Compound, Symmetry, System, Functional, Remark, Result, observed
SnGeSi8C10, P1, -, PBE+D3(BJ), doubtful: it includes the strain energy of another functional's geometry, formation energy -0.10 eV/atom, -
rock-salt RbCl, Fm-3m, "(001) surface, 9.8 Å film", PBE0@PBE, -, electron affinity 0.68 eV, "RbCl (Fm-3m): electron affinity 0.5 eV (film, photoelectric yield with synchrotron radiation)"
TiO2 (titania), "Pnma, No. 62", "(010) surface plane, 3.8 Å thick", HSE03, -, calculated band gap 4.84 eV, "bulk TiO2 (anatase, I41/amd): band gap 3.23 eV"
TaGaTe4, "P2/m, No. 10", "freestanding sheet, layer number N = 1", PBE+rVV10L, -, calculated band gap 0.00 eV, -
ordered GeTe0.625Se0.375, -, freestanding sheet, LDA, -, electron affinity 3.55 eV, -
Ga3PAs2, "Imm2, No. 44", "(010) surface plane, 17.8 Å thick", PBEsol, -, ionization potential 4.98 eV, -
ordered As2S1.5Se1.5, "Cm, No. 8", "freestanding sheet, layer number N = 1", PBE+D4, -, electron affinity 4.41 eV, -
Hf3Zr2C5, Immm, -, PBEsol, -, density of states within about 0.2 eV of the Fermi level 0.143 states/eV per atom, -
C16 FeZr2, -, "neutral Fe-site vacancy (V_Fe), 24-atom supercell, Fe-rich conditions", LDA, doubtful: it includes the strain energy of another functional's geometry, formation energy 1.83 eV, -
TiMoC2, R-3m, "(11-20) surface, 7.6 Å film", SevenNet-0 (machine-learned potential), -, surface energy 2.64 J/m2, -
Co (cobalt), -, "(111)-oriented film, thickness ≈ 8 Å, Au substituted for the outermost Co", PBEsol, -, magnetic moment 0.84 μB/atom, -
CsNC, Amm2, "(010) surface, 8.6 Å film", PBEsol, -, ionization potential 5.67 eV, -
Sn2In2Au5Ag7, "I-42m, No. 121", -, PBEsol, -, volume 18.0 Å³/atom, -
ordered Ge0.5Si2.5N4, "R-3m, No. 166", -, PBEsol, -, calculated widest gap near the Fermi level 2.350 eV; calculated gap between filled and empty levels 2.350 eV, -
Al3Cu4AgPt2, "Cm, No. 8", -, PBEsol, -, density of states within about 0.2 eV of the Fermi level 0.387 states/eV per atom, -
ordered Sb2Se0.5Te2.5, "C2/m, No. 12", -, PBEsol+D3, doubtful: it includes the strain energy of another functional's geometry, formation energy -0.13 eV/atom, -
ZrO2, P42/nmc, "(100) surface, 5.4 Å film", HSE06@PBE, -, electron affinity 1.47 eV, ZrO2 (phase not stated): electron affinity 2.5 eV
orthorhombic zinc silicon nitride, -, -, PBEsol, -, volume 10.3 Å³/atom, -
MgCr2O4 (magnesium chromite), "I41/amd, No. 141", "Cl substitutional on O (Cl_O), 1/16 substitution", r²SCAN+rVV10, doubtful: it includes the strain energy of another functional's geometry, substitution energy 4.72 eV, -
NiCdO2, "P3m1, No. 156", "(11-20) surface plane, 4.9 Å thick", PET-OMat-S (machine-learned potential), -, surface energy 0.69 J/m2, -
PbSn3Se4, "Pm-3m, No. 221", -, LDA, doubtful: the result may have an error that comes from the set-up or the analysis, shear modulus (Hill average) 34.45 GPa; Young's modulus (Hill average) 87.09 GPa; Poisson's ratio (Hill average) 0.264; longitudinal speed of sound in a polycrystal 3.905 km/s; transverse speed of sound in a polycrystal 2.212 km/s; elastic Debye temperature 247.4 K, -
NiGa2O4, R3m, -, PBE, -, lattice constant a 5.942 Å; lattice constant c 14.57 Å, -
ordered GaSb0.5As0.5, "P4mm, No. 99", "freestanding sheet, layer number N = 1", LDA, doubtful, density of states within about 0.2 eV of the Fermi level 0.209 states/eV per atom, -
Al2Ba, "Fd-3m, No. 227", "neutral interstitial C (C_i), 24-atom supercell, Al-rich conditions", optB86b-vdW, doubtful: it includes the strain energy of another functional's geometry, formation energy 0.97 eV, -